Calculated properties

At the r²SCAN level, rhombohedral ordered HgSe0.5Te0.5 [R-3m, No. 166] shows a DOS within ~0.2 eV of EF of 0.539 states/eV per atom and a Fermi-surface average of vF of 6.297 10⁵ m/s.
At the revPBE level, double perovskite OsCaBa2O6 (P = 12 GPa) shows a DOS within ~0.2 eV of EF of 0.463 states/eV per atom, an electron spin polarization in an energy window around EF of 78.01 % and a largest local magnetic moment (spin contribution) of 0.965 μ_B.
At the LDA level, cubic TiNb [Pm-3m, No. 221] (same cell size and shape as NbRu) shows a DOS within ~0.2 eV of EF of 1.616 states/eV per atom and a Fermi-surface average of vF of 4.626 10⁵ m/s.
According to GGA-PBE, orthorhombic SnLaLiP2 [Pmmm, No. 47] has a DOS within ~0.2 eV of EF of 0.303 states/eV per atom.
At the GGA-PBE level, hcp potassium shows a DOS within ~0.2 eV of EF of 0.655 states/eV per atom, a Fermi-surface average of vF of 8.394 10⁵ m/s and an E − E_bcc of 23.08 meV per atom.
At the LDA level, monoclinic AsNbS4 [Cm, No. 8] shows a DOS within ~0.2 eV of EF of 0.123 states/eV per atom.
According to GGA-PBEsol, Heusler SnVNi2 [Fm-3m, No. 225] (remark: doubtful) has a DOS within ~0.2 eV of EF of 1.059 states/eV per atom, a largest local magnetic moment (spin contribution) of 0.001 μ_B and an electron spin polarization in an energy window around EF of 47.77 %.
According to GGA-PBEsol, trigonal VGaC2 [P3m1, No. 156] (+3% axial strain in the [0001] direction) (remark: doubtful) has a DOS within ~0.2 eV of EF of 0.273 states/eV per atom.
At the TPSS level, rhombohedral ordered Ta0.5Nb0.5Fe2In [R-3m, No. 166] (under biaxial strain of +2.4% in the (0001) plane, other dimensions fixed) (remark: doubtful) shows a DOS within ~0.2 eV of EF of 0.138 states/eV per atom.
According to LDA, trigonal ordered Sn0.25Si0.25Ge0.5 [P3m1, No. 156] (-2% (0001) biaxial strain) has a DOS within ~0.2 eV of EF of 0.088 states/eV per atom, an E_strain of 9.756 meV per atom and an average in-plane normal stress (+ tensile, − compressive) of -3.380 GPa.
According to GGA-PBEsol, orthorhombic VHf3CN3 [Amm2, No. 38] (same cell size and shape as Ti3VCN3) has a DOS within ~0.2 eV of EF of 0.339 states/eV per atom.
According to LDA, HfTiSe4 [P-3m1] has a DOS within ~0.2 eV of EF of 0.218 states/eV per atom.
According to SCAN, trigonal Hf3CN2 [P-3m1, No. 164] has a DOS within ~0.2 eV of EF of 0.245 states/eV per atom.
According to LDA, cubic bismuth monotelluride [Fm-3m, No. 225] has a DOS within ~0.2 eV of EF of 0.750 states/eV per atom.
According to r²SCAN, Sc2PCl [Fmmm] (at 3 GPa) has a DOS within ~0.2 eV of EF of 0.634 states/eV per atom.
At the WC level, full-Heusler SnMnRh2 shows a DOS within ~0.2 eV of EF of 0.481 states/eV per atom, a Fermi-surface average of vF of 4.220 10⁵ m/s, an electron spin polarization in an energy window around EF of 11.07 % and a largest local magnetic moment (spin contribution) of 3.901 μ_B.
At the optB88-vdW level, NiSi2 [Fm-3m] shows a DOS within ~0.2 eV of EF of 0.301 states/eV per atom and a Fermi-surface average of vF of 7.178 10⁵ m/s.
According to LDA, fluorite-type CuAl2 [Fm-3m, No. 225] (-1% (001) biaxial strain) has a DOS within ~0.2 eV of EF of 0.277 states/eV per atom, a Fermi-surface average of vF of 11.36 10⁵ m/s, an E_strain of 1.547 meV per atom and an average in-plane normal stress (+ tensile, − compressive) of -1.814 GPa.
According to GGA-PBEsol, monoclinic NiTiGe2Si2 [C2, No. 5] (P = 20 GPa) has a DOS within ~0.2 eV of EF of 0.537 states/eV per atom.
At the GGA-PBE level, cubic PbIn [Pm-3m, No. 221] shows a DOS within ~0.2 eV of EF of 0.509 states/eV per atom, a Fermi-surface average of vF of 12.59 10⁵ m/s, a stiffness matrix element C11 of 35.09 GPa, a stiffness matrix element C12 of 40.16 GPa and a stiffness matrix element C44 of 11.98 GPa.
At the GGA-PBEsol level, cubic niobium nitride (same cell size and shape as ZrN) shows a DOS within ~0.2 eV of EF of 0.573 states/eV per atom, a GH of 92.41 GPa, an E_Hill of 238.6 GPa, a stiffness matrix element C11 of 379.2 GPa, a stiffness matrix element C12 of 96.05 GPa and a stiffness matrix element C44 of 68.98 GPa. As measured, unstrained NbN (Fm-3m) has a shear modulus of 165 GPa (Voigt average of elastic constants measured by neutron scattering), a C11 of 608 GPa (295 K, neutron scattering), a C12 of 134 GPa (295 K, neutron scattering) and a C44 of 117 GPa (295 K, neutron scattering). As measured, unstrained NbN (cubic, Fm-3m) has a Young's modulus of 360 GPa (298 K).
According to rev-vdW-DF2, theta-dinickel silicide [P63/mmc, No. 194] has a DOS within ~0.2 eV of EF of 0.566 states/eV per atom.
At the TPSS level, tetragonal TiCoLa2O6 [P4/mmm, No. 123] shows a DOS within ~0.2 eV of EF of 0.113 states/eV per atom, an electron spin polarization in an energy window around EF of 55.85 % and a largest local magnetic moment (spin contribution) of 0.790 μ_B. In the lab, TiCoLa2O6 (P21/c) shows an ordered moment of 2.88 μB (for Co, 1.5 K, neutron powder diffraction).
At the GGA-PBEsol level, tetragonal cupric oxide [P42/mmc, No. 131] (+1.5% (001) biaxial strain) shows a DOS within ~0.2 eV of EF of 0.553 states/eV per atom and a Fermi-surface average of vF of 3.004 10⁵ m/s.
At the GGA-PBEsol level, trigonal Nb2TiCN2 [P-3m1, No. 164] shows a DOS within ~0.2 eV of EF of 0.432 states/eV per atom.
At the GGA-PBEsol level, PtNiSi2 [Pmn21] shows a DOS within ~0.2 eV of EF of 0.281 states/eV per atom.
According to r²SCAN, NbVN2 [P3m1] has a DOS within ~0.2 eV of EF of 0.455 states/eV per atom and a Fermi-surface average of vF of 2.854 10⁵ m/s.
At the GGA-PBE level, D023 hafnium trialuminide [I4/mmm, No. 139] shows a DOS within ~0.2 eV of EF of 0.280 states/eV per atom.
At the GGA-PBE level, B2 CoTi [Pm-3m, No. 221] shows a DOS within ~0.2 eV of EF of 0.954 states/eV per atom, a Fermi-surface average of vF of 3.368 10⁵ m/s, a GH of 66.68 GPa, an E_Hill of 176.2 GPa, a stiffness matrix element C11 of 252.7 GPa and a stiffness matrix element C12 of 120.1 GPa. Measurements on CoTi (Pm-3m) find a shear modulus of 54 GPa, a Young's modulus of 143 GPa, a C11 of 203 GPa (rectangular parallelepiped resonance) and a C12 of 129 GPa (rectangular parallelepiped resonance).
At the vdW-DF-C09 level, ZnGeO3 [R3m] (on the lattice of ZnSiO3) shows a DOS within ~0.2 eV of EF of 0.132 states/eV per atom.
According to GGA-PBEsol, Re2S3Se [P3m1] has a DOS within ~0.2 eV of EF of 0.737 states/eV per atom.
At the LDA level, Hf2N2Te [P-3m1] shows a DOS within ~0.2 eV of EF of 0.122 states/eV per atom.